mBJ predicts that Bi1 O6 Pb2 Sc1 [R-3] has a calculated band-gap energy of 2.16 eV.

PBEsol+D3(BJ) predicts that CO2-III (at 6 GPa) has a hole eff. mass (directional harmonic avg.) of 2.132 mₑ.

DFT (PBEsol) gives La1 O4 Ta1 [I41/amd] a volume of 16.3 A^3/atom. Experiment gives La1 O4 Ta1 (Cmc21) a volume of 13.72 Å³/atom (diffraction).

BEEF-vdW predicts that Ni3 Ti1 [Pmmn] has a volume of 12.0 A^3/atom. Experiment gives Ni3 Ti1 (P63/mmc) a volume of 11.67 Å³/atom (diffraction).

DFT (PBEsol) predicts that B1 Li1 Mg1 N2 [I-4m2] has a Debye temperature Θ_D from the average sound velocity of 517.8 K.

DFT (r2SCAN) predicts that O6 Ta1 Y1 Zr1 [P-31c] has a shear modulus (VRH average) of 77.17 GPa, an E_Hill of 199.5 GPa, an elastic stiffness coefficient c11 of 324.1 GPa, an elastic stiffness coefficient c12 of 152.7 GPa and an elastic stiffness coefficient c13 of 105.4 GPa.

DFT (r2SCAN) predicts that Cr2Ni2AgAu3 [Fmmm] (on the lattice of Cr2Pd2AgAu3) has a mean density of states in a window of roughly ±0.2 eV centred on E_F of 0.743 states/eV per atom, a degree of spin polarisation around E_F of 35.13 %, a shear modulus (VRH average) of 33.61 GPa, an E_Hill of 89.80 GPa, a maximum local spin moment of 3.852 Bohr magnetons and a Voigt-Reuss-Hill Poisson ratio ν_VRH of 0.336.

DFT (PBEsol) gives Ni3ZnAg2Cu9 [Cm] a calculated band-gap energy of 0.00 eV.

DFT (r2SCAN) gives Al1 Au4 Zn2 [I4/mmm] an a of 6.008 angstrom, a unit-cell edge length c of 6.621 angstrom, a mass per unit volume of 13.14 g cm⁻³, a ⟨d_NN⟩ of 2.693 angstrom, a distance from zinc to the closest atom in its first coordination shell of 2.693 angstrom and a longest Zn–X distance (X = first-shell neighbor) of 2.693 angstrom.

DFT (PBEsol) gives In5 N4 Sb1 [R3m] a mean density of states in a window of roughly ±0.2 eV centred on E_F of 0.151 states/eV per atom.

DFT (r2SCAN) gives Co7Ru [I4/mmm] an E_f of 0.02 eV atom⁻¹.

WC gives Bi2Ir2O7 pyrochlore (+1.5% biaxial strain in the (111) plane, other dimensions held) a mean density of states in a window of roughly ±0.4 eV centred on E_F of 0.352 states/eV per atom, an elastic strain energy of 7.356 meV atom⁻¹ and an avg. in-plane stress (+ = tension) of 6.482 GPa.

DFT (PBEsol) gives Be4 Se5 Zn1 [I-4m2] a m_e* of 0.40 mₑ.

MEAM (force field) gives Co5 Mn3 [Pmm2] a volume of 11.3 A^3/atom.

DFT (PBEsol) gives SrLa2HfO6 [R-3] an elastic stiffness coefficient c13 of 39.96 GPa, an elastic stiffness coefficient c33 of 143.1 GPa, an elastic stiffness coefficient c44 of 43.59 GPa, a Voigt-Reuss-Hill Poisson ratio ν_VRH of 0.275, an aggregate compressional wave velocity V_P of 4.988 km s⁻¹ and an aggregate shear-wave velocity V_S of 2.779 km s⁻¹.

DFT (PBEsol) predicts that W2Au10Zn3Pd [Amm2] (-1.5% biaxial strain in the (001) plane) has a mean density of states in a window of roughly ±0.4 eV centred on E_F of 0.497 states/eV per atom, an elastic strain energy of 3.779 meV atom⁻¹ and an avg. in-plane stress (+ = tension) of -2.390 GPa.